Simulation summary

Q: What does MACE-MPA-0 (machine-learned potential) give for orthorhombic C1 Cs1 N1 Se1 (Pnma, orthorhombic)?
A: The V/N is 31.5 Å³/atom.

Q: What does r2SCAN give for triclinic As3 Fe2 Ge1 P5 Si7 (P1, triclinic)?
A: The V/N is 16.8 Å³/atom.

Q: What does PBEsol give for Fe2CoGe (F-43m)?
A: The V/N is 11.2 Å³/atom.

Task: estimate the PBEsol result for C14 Laves phase KNa2.
Answer: V/N 46.7 Å³/atom
Measurements on KNa2 (P63/mmc) find a volume of 49.76 Å³/atom (diffraction).

Q: What does PBEsol give for Sc4TiO4Se4 (C2/m)?
A: The V/N is 16.1 Å³/atom.

Q: What does PBEsol give for hexagonal O3 Ru1 Sr1 (P6_3/mmc, hexagonal) (remark: doubtful)?
A: The V/N is 12.4 Å³/atom.
Experimentally, O3 Ru1 Sr1 (Pnma) has a volume of 12.08 Å³/atom (diffraction).

Task: estimate the HSE06 result for tetragonal Ga2 Si1 Te1 (I-42d, tetragonal).
Answer: V/N 26.0 Å³/atom

Task: estimate the PET-OMAD-S (machine-learned potential) result for orthorhombic Al2 As3 In1 (Pmn2_1, orthorhombic).
Answer: V/N 24.5 Å³/atom

Q: What does PBEsol give for tetragonal Al2 Co3 W1 (P4/mmm, tetragonal)?
A: The V/N is 11.7 Å³/atom.

Q: What does r2SCAN give for rhombohedral N2 Sc2 Zr1 (R-3m, rhombohedral)?
A: The V/N is 14.5 Å³/atom.

Task: estimate the PET-OMAD-S (machine-learned potential) result for rhombohedral I2 Rb1 Tl1 (R-3m, rhombohedral).
Answer: V/N 44.3 Å³/atom

Q: What does SevenNet-l3i5 (machine-learned potential) give for monoclinic O6 Sn1 Ta2 (C2/m, monoclinic)?
A: The V/N is 14.8 Å³/atom.
Experiment gives O6 Sn1 Ta2 (Cc) a volume of 12.85 Å³/atom (diffraction).

Q: What does r2SCAN+rVV10 give for rhombohedral K4 Sb2 Zn1 (R-3m, rhombohedral)?
A: The V/N is 41.8 Å³/atom.

Task: estimate the PET-MAD-S 1.6 (machine-learned potential) result for SrPdGa2 (R-3m).
Answer: V/N 22.5 Å³/atom

Q: What does r2SCAN give for trigonal F6 Na2 Ti1 (P-31m, trigonal)?
A: The V/N is 12.6 Å³/atom.
When F6 Na2 Ti1 (P-3m1) is measured, the volume is 13.93 Å³/atom (diffraction).

Task: estimate the rev-vdW-DF2 result for hexagonal S2 Se4 W3 (P-6m2, hexagonal).
Answer: V/N 20.3 Å³/atom